Simulation summary

Q: What does r2SCAN give for CHf$_2$Te [R$\bar{3}$m, No. 166]?
A: The formation enthalpy is -0.90 eV per atom.

Task: estimate the r2SCAN result for CdGe$_2$MgP$_4$ [I$\bar{4}$, No. 82] (on the lattice of MgCdSi2P4).
Answer: static dielectric constant κ 11.3

Q: What does PBEsol+DMFT give for C$_2$NbTaW$_2$ [P3m1, No. 156]?
A: The maximum dynamically screened moment of a d shell in the paramagnetic state is 0.024 Bohr magnetons, the largest instantaneous d-shell moment m$_{inst}$ is 1.681 Bohr magnetons and the quasiparticle mass enhancement is 1.019.

Q: What does r2SCAN give for Sc3InN4 [I4/mmm] (at 3 GPa) (remark: without LO-TO splitting)?
A: The top zone-centre optical mode is 540 1/cm.

Task: estimate the r2SCAN result for L10 FePt [P4/mmm] (at 3 GPa).
Answer: density of electronic states g(E) within roughly 0.2 eV on either side of the Fermi level 0.601 states/eV per atom, average v$_F$ 5.497 10⁵ m/s, spin polarization P close to the Fermi level -55.33 % and highest spin moment of any atom 3.279 Bohr magnetons
Measurements on FePt (P4/mmm) find an ordered moment of 2.8 μB (for Fe, by neutron diffraction, on a bulk sample).

Task: estimate the r2SCAN result for InSr$_4$Zn [P4/mmm, No. 123].
Answer: a 4.011 angstrom, c-axis lattice parameter 14.57 angstrom, mass density 3.761 g cm⁻³, ⟨d$_{NN}$⟩ 3.433 angstrom, minimum distance from Zn to its nearest neighbors 3.382 angstrom and longest center-to-vertex distance in the Zn coordination polyhedron 3.382 angstrom

Q: What does r2SCAN give for AgV2Ga4 [I4/mmm]?
A: The computed energy gap is 0.00 eV.

Q: What does PBEsol give for AgCu2GaO4 [I-42m]?
A: The wavenumber of the lowest-lying optical phonon at the Brillouin zone centre (negative if imaginary) is 63.45 1/cm.